r²SCAN predicts that AlSnIr<sub>2</sub>Zr<sub>2</sub> (P-6m2, hexagonal) has a mean atomic volume of 18 Å³/atom.

r²SCAN predicts that PdAu6In (I4/mmm) has a mean atomic volume of 18 Å³/atom.

r²SCAN predicts that NiPt<sub>2</sub>Y (P4/mmm, tetragonal) has a mean atomic volume of 16 Å³/atom.

r²SCAN gives Hf3IrAu2Al3 (P-62m) (at 12 GPa) a mean atomic volume of 17 Å³/atom.

GGA-PBEsol predicts that Al<sub>4</sub>In<sub>2</sub>P<sub>5</sub>Sb (P3m1, trigonal) (under biaxial strain of +1% in the (10-10) plane) has a mean atomic volume of 24 Å³/atom.

GGA-PBEsol gives CoIr3Ge2 (P-6m2) (at 4 GPa) a mean atomic volume of 13 Å³/atom.

DFT-LDA gives TaS2 (Pa-3) a mean atomic volume of 18 Å³/atom. Experiment gives TaS2 (Fmm2) a volume of 35.06 Å³/atom (diffraction).

rVV10 gives Re<sub>2</sub>Nb<sub>2</sub>S<sub>7</sub>Te (Pm, monoclinic) a mean atomic volume of 20 Å³/atom.

r2SCAN+D3(BJ) predicts that PdPt<sub>3</sub>Se<sub>8</sub> (R-3m, rhombohedral) has a mean atomic volume of 22 Å³/atom.

MACE-MPA-0+D3(BJ) (machine-learned potential) gives ZrSnO4 (Pmmm) a mean atomic volume of 13 Å³/atom.

DFT-LDA gives Zn2Hg2SSe3 (P3m1) (+2.4% biaxial strain in the (0001) plane) a mean atomic volume of 24 Å³/atom.

PET-MAD-S 1.6 (machine-learned potential) gives PbSnO3 (I4/mcm) (-1.5% biaxial strain in the (001) plane) a mean atomic volume of 13 Å³/atom. When unstrained PbSnO3 (Fd-3m) is measured, the volume is 15.39 Å³/atom (diffraction).

rev-vdW-DF2 gives VHf<sub>2</sub>S<sub>6</sub> (R-3, rhombohedral) (under biaxial strain of +1.5% in the (0001) plane) a mean atomic volume of 21 Å³/atom.

HSE gives Ni<sub>4</sub>PdIrGe<sub>4</sub>Si<sub>2</sub> (I4mm, tetragonal) (under biaxial strain of +2.4% in the (100) plane) a mean atomic volume of 14 Å³/atom.

r²SCAN gives HgSe (P42/mnm) a mean atomic volume of 31 Å³/atom. Measurements on HgSe (F-43m) find a volume of 28.07 Å³/atom (diffraction).

GGA-PBEsol gives Al<sub>4</sub>CoIr<sub>5</sub> (P4/mmm, tetragonal) (under biaxial strain of -0.5% in the (001) plane) a mean atomic volume of 13 Å³/atom.

BEEF-vdW predicts that OsMoTa<sub>2</sub> (Fm-3m, cubic) (under biaxial strain of +4.5% in the (111) plane) has a mean atomic volume of 17 Å³/atom.

PET-OMat-S (machine-learned potential) gives RuV<sub>7</sub> (I4/mmm, tetragonal) (under uniaxial strain of -4.5% in the [001] direction) a mean atomic volume of 13 Å³/atom.

r2SCAN+rVV10 predicts that Sc<sub>2</sub>CoO (R-3m, rhombohedral) has a mean atomic volume of 13 Å³/atom.

r²SCAN predicts that InIr<sub>2</sub>Y (P6<sub>3</sub>/mmc, hexagonal) has a mean atomic volume of 20 Å³/atom.

GGA-PBEsol gives Al<sub>2</sub>Cs<sub>2</sub>Se<sub>3</sub>S (Pm, monoclinic) a mean atomic volume of 36 Å³/atom.

r²SCAN gives tin niobate (SnNb<sub>2</sub>O<sub>6</sub>) (C2/c, monoclinic) (under uniaxial strain of -1.2% in the [100] direction) a mean atomic volume of 13 Å³/atom. In experiments on unstrained SnNb2O6 (C2/c), the volume is 12.87 Å³/atom (diffraction).

r²SCAN predicts that Al<sub>2</sub>PtHf<sub>6</sub> (P-62m, hexagonal) (under uniaxial strain of +0.8% in the [1-100] direction) has a mean atomic volume of 20 Å³/atom.

r²SCAN predicts that Ba<sub>4</sub>SbTe<sub>2</sub>I (F222, orthorhombic) has a mean atomic volume of 45 Å³/atom.